At the rSCAN level, rock salt vanadium(III) nitride in No. 225 (at 12 GPa) shows a volume of 8.4 Å³ per atom. Measurements on VN (Fm-3m) at ambient pressure find a volume of 8.82 Å³/atom (293 K, diffraction).
At the r2SCAN+D3(BJ) level, C₅H₆N₂O₄ in No. 2 (+3% biaxial strain in the (010) plane, other dimensions held) shows a ΔE vs. the undeformed cell of 1.279 meV/atom and a mean in-plane stress (negative in compression) of 0.700 GPa.
According to PET-MAD-S 1.6 (machine-learned potential), W₈Ta₂Ti in No. 12 has a formation energy of -0.08 eV per atom.
According to r2SCAN+SOC, HfLa in No. 221 has a formation energy of 0.43 eV per atom.
At the HSEsol level, BiMnKCl₆ in No. 149 (spins alternating (10-11) planes) shows a calculated energy band gap of 4.63 eV.
At the LDA level, SnGe₅SeTe₅ in No. 8 (-1.5% uniaxial strain along [001]) shows a calculated minimum direct energy gap of 0.459 eV.
According to HSE12, FeAsO4 in I41/a (at 6 GPa) has a magnetic moment of 0.83 Bohr magnetons per atom.
At the GFN1-xTB (tight binding) level, 4H-germanium (+2% uniaxial strain along [0001]) shows a volume of 24.6 Å³ per atom. In experiments on unstrained Ge (Fd-3m), the volume is 22.64 Å³/atom (298 K, diffraction).
At the r2SCAN level, β-iron disilicide shows a volume of 12.2 Å³ per atom. Experimentally, it has a volume of 12.54 Å³/atom (diffraction).
According to r2SCAN, TiPtRu2Si4 in Pm (on the lattice of TiPtNi2Si4) has an average nearest-neighbour interatomic distance of 2.384 Å and a Ru-site bond length averaged over the 10 nearest neighbours of 2.581 Å.
At the PET-OMat-S (machine-learned potential) level, NiAgCu12Ge2 in Imm2 (-2.4% biaxial strain in the (001) plane) shows a volume of 12.3 Å³ per atom.
At the optPBE-vdW level, L10 PtV shows a volume of 14.4 Å³ per atom. As measured, it has a volume of 14.08 Å³/atom (diffraction).